First-principles data

Formula & Symmetry & System & Functional & Remark & Result & observed \\
\hline
SnSe$_2$O$_6$ & #14 & - & PBEsol+D3(BJ) & - & energy of formation -1.17 eV/atom & - \\
LaThN2I & P21/m & at 2 GPa & MACE-MPA-0 (machine-learned potential) & - & lowest optical phonon at the zone centre (negative if imaginary) 40.49 cm⁻¹ & - \\
NbTi$_2$Mo$_5$ & #139 & on the lattice of NbW2Mo5 & r2SCAN+SOC & - & calculated band gap 0.00 eV & - \\
SrPb$_2$Bi & #123 & - & DFT (LDA) & - & mean Fermi velocity 6.267 10⁵ m/s & - \\
Sc$_2$GaN$_3$ & #139 & +2% biaxial strain in the (001) plane & DFT-HSE06 & - & volume 11.0 Å³/atom & - \\
Ti$_4$ZrN$_4$ & #87 & -4.5% biaxial strain in the (001) plane, other dimensions held & MACE-MPA-0 (machine-learned potential) & - & lowest optical phonon at the zone centre (negative if imaginary) 184.1 cm⁻¹ & - \\
HfZr$_2$MoN$_4$ & #156 & - & DFT-PBEsol & - & energy of formation -1.42 eV/atom & - \\
ordered Na$_{0.5}$Li$_{0.5}$AlSe$_2$ & #82 & - & DFT-PBEsol & - & mean electron mass 0.24 m_e & - \\
MgPt$_5$ & #65 & - & MACE-MPA-0 (machine-learned potential) & - & volume 15.5 Å³/atom & - \\
ScRuCo2C & P4/mmm & +1% biaxial strain in the (001) plane & DFT-PBEsol & - & volume 11.7 Å³/atom & - \\
MnP-type tungsten phosphide & - & - & DFT-HSE06 & doubtful: it includes the strain energy of another functional's geometry & energy of formation -0.41 eV/atom & - \\
Ba$_2$P & #141 & - & MACE-MPA-0 (machine-learned potential) & without LO-TO splitting & top optical phonon 185 cm-1 & - \\
MnRuCoAl & #216 & - & DFT-PBEsol & - & elastic constant C12 199.6 GPa; elastic constant C44 156.6 GPa; largest spin moment on one atom 2.530 μB; Poisson's ratio (Hill average) 0.324; longitudinal speed of sound in a polycrystal 6.442 km/s; transverse speed of sound in a polycrystal 3.288 km/s & - \\
MgCd$_2$SbClI$_2$ & #6 & - & DFT-HSE06 & - & calculated band gap 1.39 eV & - \\
Ti3Fe3Ir3In2Ga & Imm2 & - & r2SCAN+rVV10 & doubtful: the gap is so narrow that the bands may be crossed or inverted & calculated band gap 0.08 eV & - \\
Ag$_3$Al & #221 & on the lattice of Ag3In & DFT-PBEsol & - & phonon-limited resistivity at 300 K 9.0 μΩ cm & unstrained Ag3Al (P4332): resistivity = 36.4 μΩ cm (298 K) \\
InGa$_5$BP$_7$ & #160 & - & DFT-PBEsol & without LO-TO splitting & top optical phonon 704 cm-1 & - \\
Lu$_2$In$_2$GaN$_5$ & #166 & - & DFT-PBEsol & - & hole mass (harmonic mean over directions) 0.654 m_e; shear modulus (Hill average) 81.84 GPa; Young's modulus (Hill average) 214.3 GPa; elastic constant C11 335.5 GPa; elastic constant C12 136.2 GPa & - \\
AlB2-type vanadium diboride & #191 & +4.5% shear strain between [0001] and [1-100] & HLE17 & - & calculated band gap 0.00 eV & unstrained VB2 (P6/mmm): band gap = 0 eV (a metal, no gap) \\
Ca$_6$Se$_3$Te$_2$S & #12 & - & MS1 & - & energy of formation -2.00 eV/atom & - \\
Ga3AlPAs3 & P3m1 & +2% biaxial strain in the (0001) plane, other dimensions held & DFT-PBEsol & without LO-TO splitting & top optical phonon 362 cm-1 & - \\
Mg$_2$ScTaO$_6$ & #146 & -0.75% biaxial strain in the (0001) plane & DFT-HSE06 & - & calculated smallest direct gap 6.264 eV & - \\
CsGaC$_2$S$_6$ & #148 & - & WC & doubtful & mean electron mass 0.57 m_e & - \\
AuIn5S4Se4 & P-42m & - & EV93 & doubtful & hole mass (harmonic mean over directions) 1.046 m_e & - \\
tin telluride (SnTe) & #131 & on the lattice of PtTe & DFT (LDA) & doubtful & density of states within about 0.2 eV of the Fermi level 0.464 states/eV per atom & - \\
Sn3TeSeI2 & Cm & - & PET-OMAD-S (machine-learned potential) & - & transverse speed of sound in a polycrystal 1.172 km/s; elastic Debye temperature 119.9 K & - \\
CdGa$_2$SiO$_6$ & #146 & - & MACE-MPA-0 (machine-learned potential) & - & energy of formation -2.01 eV/atom & - \\
HfTi3P4 & Pm-3m & - & DFT (LDA) & - & volume 15.4 Å³/atom & - \\
CaB2Se4 & Cccm & - & N12 & - & mean electron mass 0.52 m_e & - \\
TaW$_4$ & #2 & - & OFR2 & - & density of states within about 0.4 eV of the Fermi level 0.395 states/eV per atom & - \\
Ag$_2$CuAl$_3$ & #65 & - & rev-vdW-DF2 & without LO-TO splitting & top optical phonon 276 cm-1 & - \\
TiNiSi$_4$ & #166 & -0.75% uniaxial strain along [11-20] & DFT-PBEsol & - & volume 14.4 Å³/atom & - \\